First-principles data

ZnMg3O4 in Pm-3m, cubic, neutral vacant zinc site, 32-atom cell by RPBE => theoretical largest eigenvalue gap in the neighborhood of the Fermi level 3.348 eV, theoretical HOMO-LUMO energy gap ΔE_HL 0.000 eV
GaSc5N6 in P-3m1, trigonal, hafnium dopant on a scandium site (site 3 of 3), 1 in 20 by r2SCAN+D3(BJ) => theoretical largest eigenvalue gap in the neighborhood of the Fermi level 0.562 eV, theoretical HOMO-LUMO energy gap ΔE_HL 0.000 eV
AlGa2ScN4 in P-42m, tetragonal, neutral scandium antisite on the aluminum site, 32-atom cell by HSE06 => theoretical largest eigenvalue gap in the neighborhood of the Fermi level 3.860 eV, theoretical HOMO-LUMO energy gap ΔE_HL 3.860 eV
Si5GeN8 in Pm, neutral N vacancy (site 7 of 8), 42-atom cell by PBEsol (remark: doubtful: the moment doesn't fit the electron count, so bands are partly filled on this k-mesh) => theoretical largest eigenvalue gap in the neighborhood of the Fermi level 1.342 eV, theoretical HOMO-LUMO energy gap ΔE_HL 0.000 eV
Pt2Ti2GeSi in R3m, rhombohedral, zirconium dopant on a titanium site (10-fold site), under -0.8% of biaxial strain in the (0001) plane ({111} on the underlying cubic axes), 1 in 8 by HSE06 => theoretical largest eigenvalue gap in the neighborhood of the Fermi level 1.604 eV, theoretical HOMO-LUMO energy gap ΔE_HL 1.604 eV
Al4PSbAs2 in I-4, tetragonal, neutral vacant arsenic site (site 1 of 2), 32-atom cell by HSEsol => theoretical largest eigenvalue gap in the neighborhood of the Fermi level 0.634 eV, theoretical HOMO-LUMO energy gap ΔE_HL 0.000 eV
CdZnSSe in Cm, neutral Zn interstitial, 36-atom cell by HSE06@PBE (remark: doubtful) => theoretical largest eigenvalue gap in the neighborhood of the Fermi level 0.726 eV; vs experimental value: Cd0.5Zn0.5S0.5Se0.5 (wurtzite, P63mc): band gap = 2.43 eV (film, 300 K, optical transmission)
RuLaBa2O6 in R-3, rhombohedral by PBE => theoretical largest eigenvalue gap in the neighborhood of the Fermi level 0.304 eV, theoretical HOMO-LUMO energy gap ΔE_HL 0.304 eV
Sn4S7Se in P3m1, trigonal, neutral vacant sulfur site (site 7 of 7), 36-atom cell by HSE06 => theoretical largest eigenvalue gap in the neighborhood of the Fermi level 1.386 eV, theoretical HOMO-LUMO energy gap ΔE_HL 1.386 eV
B2NP in R3m, rhombohedral, germanium dopant on a phosphorus site, 1 in 7 by PBEsol => theoretical largest eigenvalue gap in the neighborhood of the Fermi level 0.259 eV, theoretical HOMO-LUMO energy gap ΔE_HL 0.000 eV
2H-silicon carbide, gallium dopant on a silicon site, 1 in 18 by r²SCAN => theoretical largest eigenvalue gap in the neighborhood of the Fermi level 2.622 eV, theoretical HOMO-LUMO energy gap ΔE_HL 0.000 eV; vs experimental value: undoped SiC (2H, P63mc): band gap = 3.2 eV
orthorhombic Ba2SiO4 in Pnma by HSE03 => theoretical largest eigenvalue gap in the neighborhood of the Fermi level 6.210 eV, theoretical HOMO-LUMO energy gap ΔE_HL 6.210 eV
InSc2N3 in P-3m1, trigonal by LDA => theoretical largest eigenvalue gap in the neighborhood of the Fermi level 0.696 eV, theoretical HOMO-LUMO energy gap ΔE_HL 0.696 eV
GaAlAs2 in P1, neutral Li interstitial, 36-atom cell by PBEsol => theoretical largest eigenvalue gap in the neighborhood of the Fermi level 1.016 eV, theoretical HOMO-LUMO energy gap ΔE_HL 0.000 eV
wurtzite SiGe, neutral argon in an interstitial position, 36-atom cell by HSE06@PBE => theoretical largest eigenvalue gap in the neighborhood of the Fermi level 0.943 eV, theoretical HOMO-LUMO energy gap ΔE_HL 0.943 eV; vs experimental value: Si0.5Ge0.5 (alloy, amorphous): optical gap = 1.43 eV (film, hydrogenated a-Si,Ge:H, about 50 at.% Ge, magnetron sputtered, Tauc plot)
spinel Rh2MgO4 by HSE06@PBE => theoretical largest eigenvalue gap in the neighborhood of the Fermi level 2.909 eV, theoretical HOMO-LUMO energy gap ΔE_HL 2.909 eV
Sn2HfSiO8 in C2/m, monoclinic by mBJ => theoretical largest eigenvalue gap in the neighborhood of the Fermi level 3.810 eV, theoretical HOMO-LUMO energy gap ΔE_HL 3.810 eV
Na2CuP in Cmcm, C substituting for P, 1 in 8 by PBEsol (remark: doubtful: the moment doesn't fit the electron count, so bands are partly filled on this k-mesh) => theoretical largest eigenvalue gap in the neighborhood of the Fermi level 0.331 eV, theoretical HOMO-LUMO energy gap ΔE_HL 0.000 eV
rutile GeO2 in P42/mnm by HSEsol => theoretical largest eigenvalue gap in the neighborhood of the Fermi level 2.999 eV, theoretical HOMO-LUMO energy gap ΔE_HL 2.999 eV; vs experimental value: band gap = 4.68 eV (rutile)
CsRbH2 in R-3m, neutral Rb-on-Cs antisite, 28-atom cell by HSE06 => theoretical largest eigenvalue gap in the neighborhood of the Fermi level 3.542 eV, theoretical HOMO-LUMO energy gap ΔE_HL 3.542 eV
Zn2SeTe in Pm, neutral Te vacancy (site 1 of 3), 24-atom cell by LDA => theoretical largest eigenvalue gap in the neighborhood of the Fermi level 0.797 eV, theoretical HOMO-LUMO energy gap ΔE_HL 0.797 eV; vs experimental value: undoped ZnSe0.5Te0.5 (alloy, F-43m): band gap = 2.12 eV
In2Sc3N5 in R-3m, rhombohedral by r²SCAN => theoretical largest eigenvalue gap in the neighborhood of the Fermi level 1.567 eV, theoretical HOMO-LUMO energy gap ΔE_HL 1.567 eV
InBi2SbTe3Se3, neutral selenium antisite on the tellurium site (next to 1 Bi and 2 In) in a sheet, 20-atom cell by HSE06@PBE => theoretical largest eigenvalue gap in the neighborhood of the Fermi level 1.081 eV, theoretical HOMO-LUMO energy gap ΔE_HL 1.081 eV
MoWS3Te, tantalum dopant on a tungsten site in a sheet, 25% Ta by HSE06 (remark: doubtful: the moment doesn't fit the electron count, so bands are partly filled on this k-mesh) => theoretical largest eigenvalue gap in the neighborhood of the Fermi level 1.397 eV, theoretical HOMO-LUMO energy gap ΔE_HL 0.000 eV, total magnetization of the cell 0.500 Bohr magnetons, largest local magnetic moment (spin contribution) 0.148 Bohr magnetons